Simulation summary

DFT-HSE06 run on GaRhLi2 in F-43m finished: volume = 13.1 Å³ per atom [expt.: volume 13.72 Å³/atom (diffraction)]
MACE-MPA-0+D3(BJ) (machine-learned potential) run on KScC2O6 in R-3 finished: volume = 12.9 Å³ per atom
DFT-r2SCAN run on ordered Zr0.8Ti0.2Mg in P4/mmm, -1% biaxial strain in the (001) plane finished: volume = 21.1 Å³ per atom
DFT-r2SCAN run on Ca2CO4 in Pnma finished: volume = 12.3 Å³ per atom